First-principles data

HSE gives CuTaO3 in R-3c a calculated smallest direct band-gap energy Eg,dir of 2.25 eV, a calculated Eg (with SOC) of 2.16 eV, a density ρ of 8.79 g/cm^3 and a ΔE vs. competing phases of 73 meV/atom. In the lab, CuTaO3 (R-3c) shows a band gap of 2.23 eV (powder, diffuse reflectance).